Computed values

Q: What does r2SCAN meta-GGA give for Al2B4N3Sb3 in P3m1 (remark: doubtful: it includes the strain energy of another functional's geometry)?
A: The ΔE$_{f}$ is 0.46 eV/atom.

In the lab, Bi2O2Se (I4/mmm) shows a formation enthalpy of -438 kJ/mol, or -0.907 eV per atom (give or take 0.035, at 298 K, from decomposition pressures).
Task: estimate the DFT-LDA result for Bi2O2Se in I4/mmm.
Answer: ΔE$_{f}$ -1.17 eV/atom

Experiment gives CaFe2O4 (Pnma) a formation enthalpy of -1476.5 kJ/mol, or -2.1862 eV/atom (298 K).
Q: What does DFT (PBE) give for calcium ferrite (CaFe$_{2}$O$_{4}$) in P$\bar{1}$ (remark: not the ground state)?
A: The ΔE$_{f}$ is -1.69 eV/atom.

Task: estimate the DFT (PBEsol) result for GaInPAs in P$\bar{4}$m2 (remark: doubtful: it includes the strain energy of another functional's geometry).
Answer: ΔE$_{f}$ -0.25 eV/atom